Ti7IrSi8 (space group #6) / MACE-MPA-0 (machine-learned potential) / volume 14.5 Å³/atom
Zn3GeO4 (space group #160) / LDA / volume 11.9 Å³/atom
HfZr (space group #221) / PBEsol / volume 21.5 Å³/atom
Ge5S2Se2Te (space group R-3m) / PET-OMat-S (machine-learned potential) / volume 22.5 Å³/atom
Mg2PI (space group #160) / PBE+D3 / volume 30.1 Å³/atom
ZrMoN2 (space group P-3m1), +2% biaxial strain in the (11-20) plane / LDA / volume 10.9 Å³/atom
Zn3CTe (space group P3m1) / PBEsol / volume 16.2 Å³/atom
Ba2BiTaO6 (space group #87), +2.4% strain applied along the [001] axis / r²SCAN / volume 15.9 Å³/atom
alpha-TiO, -2% equibiaxial strain in (001) / PBE / volume 10.6 Å³/atom; vs lab value: unstrained TiO (C2/m): volume 10.80 Å³/atom (diffraction)
Ga2YN3 (space group Immm) / SevenNet-0 (machine-learned potential) / volume 11.5 Å³/atom
TiBrCl (space group #216) / PET-OMat-S (machine-learned potential) / volume 22.8 Å³/atom
Ni2PbSn2O8 (space group R-3m) / PBE+U / volume 13.5 Å³/atom
Al2B4N5P (space group #156), external pressure of 1.5 GPa / rev-vdW-DF2 / volume 11.3 Å³/atom
InS (space group C2/m), -1% biaxial strain in the (001) plane / revPBE+D3(BJ) / volume 22.5 Å³/atom; vs lab value: unstrained InS (Pnnm): volume 23.29 Å³/atom (diffraction)
Hg4S2SeTe (space group #156), -2% equibiaxial strain in (11-20) / Stillinger-Weber (force field) / volume 27.2 Å³/atom
Ga8N5P3 (space group #156), +1.5% equibiaxial strain in (0001) / PBE / volume 15.2 Å³/atom
MgZn2O3 (space group #156), P3m1-ordered, unlike-pair fraction 33% / SevenNet-l3i5 (machine-learned potential) / volume 12.4 Å³/atom
CuPt-ordered InGaP2 / PBE+D3(BJ) / volume 23.3 Å³/atom
NiFe (space group P-6m2) / PBEsol / volume 10.8 Å³/atom; vs lab value: NiFe (P4/mmm): volume 11.49 Å³/atom (diffraction)
HfZr3O8 (space group #25) / PBE / volume 11.5 Å³/atom
NaLiSb2F12 (space group #166) / RPBE / volume 18.7 Å³/atom
HgCdSTe (space group P3m1) / r²SCAN / volume 30.5 Å³/atom
TaTiSi4 (space group Amm2) / PBEsol / volume 14.3 Å³/atom
wurtzite ZnO (space group #186) / PET-OMat-S+D3(BJ) (machine-learned potential) / volume 12.1 Å³/atom; vs lab value: volume 11.90 Å³/atom (293 K, diffraction)
K2Zn3N2Te (space group P6/mmm), at 0.5 GPa / PET-MAD-S 1.6 (machine-learned potential) / volume 25.1 Å³/atom
In4PAs3 (space group #24) / GFN1-xTB (tight binding) / volume 27.6 Å³/atom
CaCu5-type LaNi5 (space group #191) / r²SCAN / volume 14.0 Å³/atom; vs lab value: volume 14.42 Å³/atom (diffraction)
InGa3Se2S2 (space group P3m1), +3.6% biaxial strain in the (10-10) plane / MACE-MPA-0+D3(BJ) (machine-learned potential) / volume 26.3 Å³/atom
ZrTiGe2 (space group #59) / PET-OMat-S (machine-learned potential) / volume 17.9 Å³/atom
YScAlN3 (space group #44) / LDA / volume 11.1 Å³/atom
NiCoSi4 (space group #166), external pressure of 1.5 GPa / PBEsol / volume 12.6 Å³/atom
CdZnSSe (space group #25), +1% equibiaxial strain in (010) / PBEsol / volume 23.6 Å³/atom